First-principles data

A Li atom occupying a Pd lattice site (10-fold site) in monoclinic Ca2Pd6Sb in C2/m (1/24 substitution) was studied in r2SCAN, where its N(E) within ~0.4 eV of E_F equals 0.448 states/eV per atom.
Within PBEsol, a neutral Zr vacancy defect in orthorhombic Pd5PtZr2 in Pbam (32-atom supercell) is found to have a N(E) within ~0.4 eV of E_F of 0.470 states/eV per atom.
Within HSE06, trigonal Si5Sr3 in P31m is found to have a N(E) within ~0.4 eV of E_F of 0.258 states/eV per atom.
tetragonal CoGa4Rh3 in P4/mmm was studied in BEEF-vdW, where its N(E) within ~0.4 eV of E_F equals 0.405 states/eV per atom, its spin polarization ratio near the Fermi energy equals 7.80 % and its maximum local spin moment equals 0.533 μB.
Within PBEsol, a neutral Ge vacancy defect in trigonal Al6Ge2Pd in P31m (27-atom supercell) is found to have a N(E) within ~0.4 eV of E_F of 0.294 states/eV per atom.
Within HSE06, Ag substituting for Sn in Ni3Sn in P63/mmc (1 in 6) is found to have a N(E) within ~0.4 eV of E_F of 0.566 states/eV per atom.
A neutral Hf antisite on the Sc site in rhombohedral HfN2Sc in R-3m (28-atom supercell) was studied in PBEsol (remark: doubtful), where its N(E) within ~0.4 eV of E_F equals 0.216 states/eV per atom.
A Pt atom occupying a Pd lattice site (next to 6 Cd and 3 Gd) in trigonal CdGdPd in P31m (1/9 substitution) was studied in r2SCAN, where its N(E) within ~0.4 eV of E_F equals 0.624 states/eV per atom, its spin polarization ratio near the Fermi energy equals 10.32 %, its total spin magnetic moment of the cell equals 67.33 μB and its maximum local spin moment equals 6.902 μB.
Within r2SCAN, orthorhombic Ba5InPt2 in Fmmm is found to have a N(E) within ~0.4 eV of E_F of 0.711 states/eV per atom.
Within PBEsol, an Au atom occupying a Cu lattice site (site 2 of 3) in orthorhombic AgCu5 in Cmmm (1/30 substitution) is found to have a N(E) within ~0.4 eV of E_F of 0.293 states/eV per atom.
Within r2SCAN, a C atom occupying a N lattice site (site 5 of 6) in trigonal Hf3N6TaZr2 in P3m1 (1/24 substitution) is found to have a N(E) within ~0.4 eV of E_F of 0.262 states/eV per atom.
rhombohedral F6FrRh in R-3 was studied in PBEsol, where its N(E) within ~0.4 eV of E_F equals 0.535 states/eV per atom, its spin polarization ratio near the Fermi energy equals -92.48 % and its maximum local spin moment equals 1.031 μB.
Within r2SCAN, tetragonal CoMn2Si in I4/mmm (remark: doubtful: the cell may not be fully relaxed) is found to have a N(E) within ~0.4 eV of E_F of 0.600 states/eV per atom.
Within rMS-RPBEl, monoclinic Ge4NbNi4W3 in Pm is found to have a N(E) within ~0.4 eV of E_F of 0.456 states/eV per atom.
Within TASK, a Mn atom occupying a vanadium lattice site (site 1 of 3) in trigonal Al2N6Ti5V3 in P3m1 (16.7% Mn substitution) (remark: doubtful: the cells may be in different spin or electronic states, so their differences needn't come from the stated change) is found to have a N(E) within ~0.4 eV of E_F of 0.430 states/eV per atom.
Within r2SCAN+rVV10, monoclinic NbPt2S3Te3 in Cm is found to have a N(E) within ~0.4 eV of E_F of 0.498 states/eV per atom.
Within r2SCAN, monoclinic Ag4Pd3PtRh4 in Cm is found to have a N(E) within ~0.4 eV of E_F of 1.218 states/eV per atom and a mixing energy relative to RhPtAg and PdRhAg in the P2/m structure of -2.933 meV per atom.
Within r2SCAN, a 2D slab of NbS6Sn2 is found to have a N(E) within ~0.4 eV of E_F of 0.230 states/eV per atom.
Within r2SCAN-L, tetragonal Au2PtY in I-4m2 is found to have a N(E) within ~0.4 eV of E_F of 0.352 states/eV per atom.
Within r2SCAN, Mn2FeB2 in P4/mbm is found to have a N(E) within ~0.4 eV of E_F of 0.485 states/eV per atom, a spin polarization ratio near the Fermi energy of 34.91 % and a maximum local spin moment of 2.452 μB.
Within r2SCAN, a neutral O interstitial in VCr3 in P4/mmm (32-atom cell) is found to have a N(E) within ~0.4 eV of E_F of 0.596 states/eV per atom.
L12 Pt3Ti in Pm-3m was studied in WC, where its N(E) within ~0.4 eV of E_F equals 0.779 states/eV per atom.
A Cd atom occupying an Ir lattice site (12-fold site) in tetragonal Ir3Si in I4/mcm (16.7% Cd substitution) was studied in r2SCAN, where its N(E) within ~0.4 eV of E_F equals 0.470 states/eV per atom.
A Nb atom occupying a Ta lattice site (next to 12 Co, 3 Ta and 1 W) in trigonal Co8MoTa2W in P3m1 (1/6 substitution) was studied in r2SCAN, where its N(E) within ~0.4 eV of E_F equals 1.118 states/eV per atom, its spin polarization ratio near the Fermi energy equals -26.77 %, its total spin magnetic moment of the cell equals 42.78 μB and its maximum local spin moment equals 1.822 μB.
Within PBEsol, monoclinic IrPd3Pt4 in C2/m is found to have a N(E) within ~0.4 eV of E_F of 1.450 states/eV per atom.
Within rev-vdW-DF2, trigonal CoGeMn in P31m is found to have a N(E) within ~0.4 eV of E_F of 0.709 states/eV per atom, a spin polarization ratio near the Fermi energy of -28.43 % and a maximum local spin moment of 3.071 μB. As measured, CoGeMn (hexagonal Ni2In-type, P63/mmc) has an ordered moment of 2.4 μB (for Mn, NMR).
Within r2SCAN+D3(BJ), an In atom occupying a Ga lattice site in tetragonal CaGaRh2Si in I4mm (1/5 substitution) is found to have a N(E) within ~0.4 eV of E_F of 0.379 states/eV per atom.
LaAg3In2 in P63/mmc was studied in r2SCAN (remark: doubtful), where its N(E) within ~0.4 eV of E_F equals 0.332 states/eV per atom.
Within mBEEF, a neutral Ir-on-Al antisite (13-fold site) in Ir2CoAl4 in R-3m (28-atom cell) is found to have a N(E) within ~0.4 eV of E_F of 0.549 states/eV per atom.
Within PBEsol, orthorhombic Ge8SiSn3 in Pmm2 is found to have a N(E) within ~0.4 eV of E_F of 0.096 states/eV per atom.
Within r2SCAN+rVV10, P substituting for O in RuO3 in P6322 (1 in 18) is found to have a N(E) within ~0.4 eV of E_F of 0.478 states/eV per atom.
A neutral Ca vacancy defect in rhombohedral Ca2Rh3Zn in R-3m (24-atom supercell) was studied in PBEsol, where its N(E) within ~0.4 eV of E_F equals 0.984 states/eV per atom.